Crystal & Space group & Case & Method & Result & observed \\
\hline
tetragonal Cu3AgIn5 & I-4m2 & +4.5% shear strain between [001] and [100] & r2SCAN & ⟨dNN⟩ 2.660 angstrom; shortest Ag–X distance (X in the first shell) 2.658 angstrom; first-shell Ag bond distance (max.) 3.212 angstrom & - \\
r-BN & R3m & at 3 GPa & BEEF-vdW & effective mass of electrons 0.52 m_e & - \\
trigonal HfAlCN & P3m1 & - & HSE06 & calculated smallest valence-to-conduction band gap at the same k-point 0.907 eV & - \\
tetragonal Li6LaSc & P4/mmm & on the lattice of Mg6LaSc & WC & density of states N(E) averaged over approximately EF ± 0.2 eV 1.372 states/eV per atom & - \\
Nb & Im-3m & -3% uniaxial strain along [001], other dimensions held & BEEF-vdW & density of states N(E) averaged over approximately EF ± 0.2 eV 1.556 states/eV per atom; avg. Fermi velocity vF 5.429 10⁵ m/s; E(ε) − E(0) 14.17 meV per atom; σ_uniaxial (tensile > 0) -7.867 GPa & - \\
tetragonal YCr2Si2 & I4/mmm & - & PBEsol & mean atomic volume 15.7 Å3/atom & - \\
Ti2Ru7 & Fmmm & on the lattice of Ti2Al7 & r2SCAN & density of states N(E) averaged over approximately EF ± 0.2 eV 1.488 states/eV per atom & - \\
orthorhombic RbIn3I4 & Cmmm & - & AM05 & calculated band gap 1.65 eV & - \\
tetragonal Fe5Pt3 & I4/mmm & - & PBEsol & net spin moment 1.83 μ_B/atom & - \\
beta-Li3TaO4 & C2/c & +1% uniaxial strain along [001] & HSE06 & calculated smallest valence-to-conduction band gap at the same k-point 6.300 eV; E(ε) − E(0) 0.383 meV per atom; σ_uniaxial (tensile > 0) 1.503 GPa & unstrained Li3TaO4 (C2/c): smallest direct gap = 4.85 eV (diffuse reflectance) \\
monoclinic In2Se3S2 & Cm & - & LDA & effective mass of electrons 0.20 m_e & - \\
cubic ZnGa2Se4 & Fd-3m & - & AM05 & calculated smallest valence-to-conduction band gap at the same k-point 0.549 eV & ZnGa2Se4 (defective stannite, I-42m): band gap = 2.32 eV (single crystal, 298 K, optical absorption) \\
FeCu3Ni3 & R3m & - & EAM (force field) & C44 52.36 GPa; Poisson's ratio νH in the Hill approximation 0.308; longitudinal wave velocity of the polycrystalline aggregate 5.050 km s⁻¹; speed of sound (shear waves, polycrystal) 2.660 km s⁻¹; elastic Debye temperature θD 393.2 K & - \\
Ag2Zn2AlGaS6 & P1 & - & HSE06 & bulk modulus 68 GPa & - \\
CH3Cl & P21/c & - & DD-r²SCANH & calculated band gap 9.44 eV & - \\
cubic HfMnCoRh & F-43m & +1% uniaxial strain along [001] & WC & net spin moment 1.25 μ_B/atom & - \\